Computed values

TaNbAuC [R-3m]; r2SCAN; G-modulus 89 GPa; elastic modulus 235 GPa
TbAgSe2 [Pnma]; r2SCAN (remark: 4f moments left out); net magnetic moment μ 0.00 μ_B/atom
EuPt2Si2 [I4/mmm], (101) slab; r2SCAN; γ_surf 1.19 J/m^2
Ca2La3N4 [C2/m]; r2SCAN; maximum on-site magnetic moment 0.03 Bohr magnetons; spin polarization ratio at the Fermi energy (absolute value) 42 %
LiGdAg3Ir3(SO4)8 [C2]; r2SCAN; calculated E_gap 2.06 eV
Be2Si2AsP3 [C2]; r2SCAN; calculated E_gap 1.29 eV
TlIn2AlS4 [C2/c]; r2SCAN; net magnetic moment μ 0.00 μ_B/atom
ZrRh3Au2 [P-3m1], compare: mixture; LDA; DFT-LDA atomic volume 15.25 Å³/atom; formation energy in the local density approximation -0.446 eV atom⁻¹
La2CoNi [Amm2]; r2SCAN; calculated E_gap 0.00 eV
CaMn3O6 [P21/c]; r2SCAN+U; volume 10.9 Å³/atom; vs measured: volume = 10.85 Å³/atom (diffraction)
lithium antimonate [R-3]; r2SCAN+rVV10, without spin-orbit coupling, over all directions; effective mass of electrons 0.45 m₀
Pt3Ge2 [Pnma]; LDA; mass density 15.59 g/cc; ΔE vs. competing phases -13 meV atom⁻¹; total DOS at the Fermi energy 0.31 per eV per atom
In2ThN2 [P3m1]; HSE06; calculated E_gap 0.55 eV
Ta6PdSb [Cmcm]; PBEsol; G-modulus 37 GPa; elastic modulus 103 GPa
PdAl2O4H [P63/mmc]; r2SCAN; G-modulus 95 GPa; elastic modulus 248 GPa
BaCaSi2N4 [P21/c]; HSE06; calculated E_gap 4.53 eV